DFT results

crystal  symmetry  case  measured  method  remark  result
ZrHf3O8  P21, #4  -  -  DFT (LDA)  -  electron effective mass 1.33 electron masses
ZnMgCd2Cl8  -  2D sheet  -  DFT-HSE06  doubtful: it includes the strain energy of another functional's geometry  energy of mixing from CdZnCl4 and CdMgCl4 as such sheets 0.548 meV/atom
In2PSb(11-20)  P3m1, #156  8.9 Å film  -  WC  -  ionization energy 4.86 eV
SnLi2N2(11-20)  P-3m1, #164  9.8 Å film  -  revPBE+D3(BJ)  doubtful: it includes the strain energy of another functional's geometry  surface energy 2.23 J/m²
chromium disulfide(110)  I-42d, #122  7.2 Å film  -  DFT-PBE  -  mean distance to the nearest neighbour 2.207 Å; distance between the film's outermost nuclei 5.123 Å; shortest distance between two atoms 2.138 Å
SrBaSi4(100)  I-4m2, #119  9.0 Å film  -  DFT (LDA)  doubtful: it includes the strain energy of another functional's geometry  surface energy 0.90 J/m²
beta-trisilicon tetranitride  P63/m, #176  point defect C_N (site 1 of 2), 1 in 24  -  r2SCAN+rVV10  -  substitution energy 3.66 eV
TiVO4  Pc  (010) surface, 4.6 Å film  -  DFT-r2SCAN  -  largest spin moment on one atom 0.719 μB
SnMg4SiO8  F-43m, #216  point defect Cd_Mg, 1 in 8  -  DFT-r2SCAN  -  lattice constant a 8.430 Å; mean distance from the doped site to its 6 nearest neighbours 2.244 Å; change in volume per atom 3.308 %
In6Se5S  P1, #1  point defect Li_i[0], 36-atom cell, from the pure elements  -  r2SCAN+D3(BJ)-ATM  doubtful: it includes the strain energy of another functional's geometry  formation energy -0.56 eV
AlGa2As3(100)  Imm2, #44  10.2 Å film  -  PBEsol+D3(BJ)  -  theoretical band gap 0.78 eV
AlScN2(110)  P4/mmm, #123  6.5 Å film  -  DFT-PBE  -  ionization energy 3.64 eV
Si2CSn  Cm, #8  -  -  PET-OMAD-S (machine-learned potential)  -  bulk modulus 94 GPa
cadmium dichloride  -  point defect V_Cl[0] in a sheet, 36-atom cell, Cd-rich  -  PET-OMat-S (machine-learned potential)  -  formation energy 0.96 eV
Ti3Hf3O  Cm, #8  -  -  DFT-PBE  -  formation energy -0.78 eV per atom
β-zinc pyrovanadate  -  -  volume 12.71 Å³/atom (diffraction)  DFT-r2SCAN  -  volume 12.1 Å³ per atom
Pb2SSe  P2/m, #10  -  -  DFT-r2SCAN  -  volume 28.0 Å³ per atom
MoNbS4  Cm, #8  point defect As_S (site 1 of 4), 1 in 24  -  r2SCAN+D3(BJ)  -  lattice constant a 12.13 Å; lattice constant b 3.265 Å; lattice constant c 5.661 Å; mean distance from the doped site to its 3 nearest neighbours 2.572 Å; change in volume per atom -0.092 %
Zn2BeSSe2(11-20)  P3m1, #156  5.7 Å film  -  DFT-PBEsol  -  electron affinity 3.94 eV
InGaAs2  P3m1  (11-20) surface, 6.3 Å film  -  DFT-PBEsol  -  ionization energy 5.27 eV
β-indium(II) selenide  -  2D sheet, 1 layer  -  PBE+D3(BJ)  -  ionization energy 5.99 eV
Zn2YLaCs2Te6  C2/m, #12  -  -  optB86b-vdW  doubtful: it includes the strain energy of another functional's geometry  energy of mixing from CsLaZnTe3 and CsYZnTe3 in the Cmcm structure 0.573 meV/atom
CsCl-type caesium iodide(110)  -  6.6 Å film  CsI (Pm-3m): ionisation energy 6.4 eV (photoemission threshold)  DFT-PBE  -  ionization energy 5.02 eV
WCrB2  Amm2, #38  -  -  rVV10  -  density of states within about 0.2 eV of the Fermi level 0.549 states/eV per atom; mean Fermi velocity 4.280 10⁵ m/s
InBi  F-43m  (110) surface, 9.7 Å film  -  PW91  -  ionization energy 4.02 eV
corundum-type diindium trioxide  R-3c, #167  point defect V_In[0], 30-atom cell, O-rich  -  DFT-PBE  -  formation energy 4.46 eV
2H-plumbous iodide  -  2D sheet, 2 layers  bulk PbI2 (P-3m1): band gap 2.3 eV  PBE+D3(BJ)  -  theoretical smallest direct gap 2.452 eV
SnAl7Te2Se2S4  Cm, #8  middle pair  -  PBE+D3  doubtful: it includes the strain energy of another functional's geometry  interaction energy of the pair (negative for attraction) -0.181 eV
Sn3GeSi2N8  Pm, #6  -  -  DFT-PBEsol  -  lattice constant a 8.233 Å; lattice constant b 3.176 Å; lattice constant c 8.263 Å; density 5.272 g/cm³; mean distance to the nearest neighbour 1.843 Å; β of the conventional cell 119.5 °
PtTiSi(001)  Pnma, #62  7.4 Å film  -  DFT-PBE  -  surface energy 2.20 J/m²
SnSi7  P-43m, #215  point defect In_Si (next to 4 Si), 1 in 28  -  DFT (LDA)  doubtful: it includes the strain energy of another functional's geometry  substitution energy 0.78 eV
ZrMgN2(10-10)  R-3m, #166  3.7 Å film  -  DFT-PBE  -  ionization energy 3.76 eV